Computed values

As measured, Te (P3121) has a volume of 33.99 Å³/atom (diffraction). When cubic Te (space group Pm$\bar{3}$m) is calculated with DFT (LDA), the volume per atom is 31.4 Å3/atom.
We ran PBEsol+DMFT on tetragonal intermetallic Hf$_{5}$Mn$_{4}$Co (space group P4/mmm) and found that its long-time d-shell moment in the paramagnet (maximum over sites) is 0.720 μ_B, its highest instantaneous on-site magnetic moment of the d electrons is 2.013 μ_B and its quasiparticle mass enhancement is 1.524.